Crystal & Space group & System & Functional & Remark & Result & experimental value \\
\hline
PbGeSSe (100) & Pmn2$_1$ & 8.0 Å film & MS2 & - & electron affinity 3.71 eV & - \\
ZrSn$_3$S$_8$ & C2/m & - & r2SCAN+D3(BJ) & - & hole mass (harmonic mean over directions) 0.741 m_e & - \\
δ-GaSe & P63mc & sheet, 1 layer & PBE+D4 & - & ionization potential 5.92 eV & GaSe (phase not stated): ionisation energy = 5.4 eV \\
TiTe$_2$ & C2/m & - & PBE+D3(BJ) & - & density 6.677 g/cm³; mean distance to the nearest neighbour 2.747 Å; mean distance from Ti to its 6 nearest neighbours 2.748 Å & TiTe2 (P-3m1): density = 6.28 g/cm³ \\
WTiMo2Te8 & Cm & neutral W interstitial, 24-atom cell & rVV10 & - & density of states within about 0.4 eV of the Fermi level 0.272 states/eV per atom & - \\
chalcopyrite MgSiN$_2$ (110) & I-42d & 8.1 Å film & rev-vdW-DF2 & - & ionization potential 5.57 eV & - \\
TiV$_4$Si$_3$ (101) & I4/mcm & 10.6 Å film & r2SCAN & doubtful: it includes the strain energy of another functional's geometry & surface energy 2.17 J/m² & - \\
HfVGe & - & (001)-oriented film, about 7 Å thick (on the ordered crystal's own axes), with As for the outermost Ge & PBE & - & work function 2.86 eV & - \\
BaHg (110) & Pm-3m & 14.4 Å film & PBE & - & work function 2.51 eV & - \\
CoSbO$_4$ (110) & Imma & 8.4 Å film & vdW-DF & - & electron affinity 5.43 eV & - \\
WMoS2Se2 & Pm & sheet, 1 layer & PET-OMAD-S+D3(BJ) (machine-learned potential) & - & cleavage energy 0.87 J/m² & - \\
Ba$_2$AlTaO$_6$ & P4/mmm & neutral Ta vacancy (VTa), 40-atom cell, from the pure elements & LDA & doubtful: it includes the strain energy of another functional's geometry & defect formation energy 15.92 eV & - \\
MnCrGe$_2$ (110) & Fm-3m & 6.2 Å film & LDA & - & surface energy 1.27 J/m² & - \\
Au$_3$InGa$_2$Sb$_2$ & Pmm2 & - & PBE & - & energy of formation -0.06 eV per atom & - \\
GaAlAsSb & R3m & - & PBEsol & without LO-TO splitting & top optical phonon 323 cm⁻¹ & - \\
wurtzite InN & P63mc & (11-20) surface, 10.7 Å film & PBE & - & calculated band gap 0.35 eV & bulk InN (wurtzite, P63mc): band gap = 0.7 eV (298 K, approximate) \\
CdInAlO$_4$ (11-20) & R3m & 5.0 Å film & PBEsol & - & electron affinity 4.67 eV & - \\
ScCoTeSe & P3m1 & - & BLYP & doubtful: it includes the strain energy of another functional's geometry & energy of formation -0.52 eV per atom & - \\
NiCu$_3$ (110) & Pmmm & 6.1 Å film & PBE & doubtful & density of states within about 0.2 eV of the Fermi level 0.491 states/eV per atom & - \\
Rh3Si2 & P-3m1 & Co substituting for Rh (12-fold site), 1 in 18 & r2SCAN+rVV10 & - & density of states within about 0.4 eV of the Fermi level 0.232 states/eV per atom & - \\
delta′-LiAl3 & Pm-3m & (111) surface, 11.6 Å film & PET-MAD-S 1.6 (machine-learned potential) & - & surface energy 0.84 J/m² & - \\
SnSi$_3$Ge$_4$ & I-42m & - & PET-OMAD-S (machine-learned potential) & - & energy of formation 0.04 eV per atom & - \\
B2 TiRu (110) & Pm-3m & 10.9 Å film & PBEsol & - & calculated band gap 0.00 eV & bulk TiRu (B2, Pm-3m): band gap = 0 eV (a metal, no gap) \\
rock-salt SnTe & Fm-3m & neutral Te vacancy (VTe), 32-atom cell, Sn-rich & MACE-MPA-0 (machine-learned potential) & - & defect formation energy 1.13 eV & - \\
HfRu & R-3m & - & r2SCAN & - & calculated band gap 0.00 eV & - \\
HgIn & R-3m & under +2.4% of biaxial strain in the (0001) plane & PBEsol & - & lattice constant a 3.683 Å; lattice constant c 12.82 Å & unstrained HgIn (R-3m): a = 3.592, c = 13.072 Å (diffraction) \\
Nb$_3$Ir & Pm-3n & Zr replacing Nb (ZrNb), 1 in 24 & PET-OMat-S (machine-learned potential) & - & substitution energy 0.04 eV & - \\
Sc3B5As4P4 & Pm & - & PET-OMat-S (machine-learned potential) & - & volume 17.3 Å³ per atom & - \\
L21 VCo$_2$Si (110) & - & 6.0 Å film & PBE & doubtful & density of states within about 0.2 eV of the Fermi level 0.897 states/eV per atom; spin polarisation near the Fermi level 15.61 % & - \\
Ni$_2$SbPS$_6$ & P31m & - & rev-vdW-DF2 & doubtful: the moment doesn't fit the electron count, so bands are partly filled on this k-mesh & calculated gap between filled and empty levels 0.000 eV & - \\
rutile VO$_2$ (001) & - & 5.6 Å film & PBEsol & - & work function 4.81 eV & VO2 (P21/c): work function = 4.81 eV \\
HfMoN$_2$ & P-6m2 & - & PBEsol & - & lattice constant a 3.606 Å; lattice constant c 4.382 Å; density 10.18 g/cm³; mean distance to the nearest neighbour 2.082 Å; shortest distance between two atoms 2.082 Å & - \\